PbSb2O6-type SrSb2O6 [P-31m]
functional: DFT (PBEsol)
lowest zone-center optical phonon frequency (negative if imaginary): 125.1 1/cm
average electronic part of the relative permittivity: 3.479
orientationally averaged refractive index in the long-wavelength limit: 1.865
refractive index difference n_e − n_o: -0.182

GaSnO3 [P-31m]
functional: vdW-DF3-opt1
calculated VBM–CBM gap: 1.40 eV

B1 ZnSe, at 8 GPa
functional: rSCAN
DOS within ~0.2 eV of E_F: 0.250 states/eV per atom
Fermi velocity averaged over the Fermi surface: 4.515 10⁵ m/s

AuCl3 [P21/c], at 1 GPa
functional: r2SCAN+D3(BJ)
cell length a: 6.300 Å
unit-cell edge length b: 10.80 Å
lattice parameter c: 6.147 Å
theoretical density: 5.172 g/cc
average nearest-neighbour interatomic distance: 2.282 Å
shortest Cl–neighbor distance in the first coordination shell: 2.258 Å
measured: AuCl3 (P21/c): a = 6.57, b = 11.04, c = 6.44 Å (X-ray cell quoted from Acta Cryst. 11, on the paper's own axes); AuCl3 (monoclinic, P21/c) at ambient pressure: density 4.7 g/cm³ (298 K)

Ba6Bi3N2 [I4/mmm], -2% uniaxial strain along [110]
functional: r2SCAN meta-GGA
DOS within ~0.4 eV of E_F: 1.172 states/eV per atom
strain energy E_s: 1.897 meV per atom
longitudinal stress in uniaxial tension (+) or compression (−): -0.881 GPa

Nb8Au [I4/mmm], -1% biaxial strain in the (001) plane
functional: DFT (PBEsol)
DOS within ~0.2 eV of E_F: 0.867 states/eV per atom
strain energy E_s: 3.155 meV per atom
average in-plane normal stress (+ tensile, − compressive): -2.758 GPa

Sc2SiS [R-3m]
functional: SevenNet-l3i5 (machine-learned potential)
second-order elastic constant C44: 60.59 GPa
ν (Hill average): 0.314
polycrystalline longitudinal sound velocity: 6.624 km/s
aggregate shear-wave velocity V_S: 3.450 km/s
θ_D^el: 431.6 K

CsInMo2O8 [P-3m1], +1.2% uniaxial strain along [11-20]
functional: r2SCAN meta-GGA
mean atomic volume: 20.3 Å^3/atom

IrCo2RuSi4 [Pmmm]
functional: PET-OMat-S (machine-learned potential)
heat of formation: -0.37 eV/atom

UO2Cl2 [R-3m]
functional: HSE06+BSE
remark: doubtful
binding energy E_b of the lowest-energy direct exciton: 2.358 eV
energy of the first bright exciton: 3.026 eV

RuRhP [F-43m]
functional: MS1
mean atomic volume: 13.9 Å^3/atom

Ti3V3MoNi [R-3]
functional: HSE06 hybrid DFT
mean atomic volume: 14.4 Å^3/atom

Zr2Au4Ga3 [C2/m]
functional: HSE06 hybrid DFT
heat of formation: -0.43 eV/atom

PbSiGe2 [Pmm2]
functional: HSE06 hybrid DFT
lowest zone-center optical phonon frequency (negative if imaginary): 42.33 1/cm

Na2InH5 [P4/mmm]
functional: N12
lowest zone-center optical phonon frequency (negative if imaginary): -560.4 1/cm

Co4PdPt3 [Cm]
functional: EAM (force field)
mean atomic volume: 12.7 Å^3/atom

PbO [P4/nmm]
functional: DFT-LDA
compression modulus: 43 GPa
measured: bulk modulus 23.1 GPa (powder, high-pressure X-ray diffraction)

C4H16Cl4FeN2 [P21/c], at 1.5 GPa
functional: SevenNet-l3i5+D3(BJ) (machine-learned potential)
mean atomic volume: 9.8 Å^3/atom
measured: C4H16Cl4FeN2 (P21/c) at ambient pressure: volume 11.92 Å³/atom (173 K, diffraction)

CuSnBi [R-3m], at 3 GPa
functional: DFT-LDA
mean atomic volume: 22.4 Å^3/atom

B8 MgTe, -1% uniaxial strain along [1-100]
functional: HSE06 hybrid DFT
CBM effective mass: 0.27 m_e

TiRh2Al5 [Cm], +0.8% uniaxial strain along [001]
functional: DFT-LDA
DOS within ~0.2 eV of E_F: 0.539 states/eV per atom

CoNi3 [P-6m2]
functional: CHGNet 0.3.0 (machine-learned potential)
mean atomic volume: 10.8 Å^3/atom

MnGaGe [P4/nmm], no spin
functional: r2SCAN meta-GGA
remark: doubtful
E − E_FM (FM-initialized reference): 687.6 meV per Mn atom

PuRuB4 [Cmmm], +3% uniaxial strain along [010], other dimensions held
functional: DFT (PBEsol)
remark: not the ground state
DOS within ~0.4 eV of E_F: 0.886 states/eV per atom
spin polarisation in the vicinity of the Fermi level: 69.96 %
highest spin magnetic moment among all atomic sites: 4.202 μ_B
strain energy E_s: 14.00 meV per atom
longitudinal stress in uniaxial tension (+) or compression (−): 14.39 GPa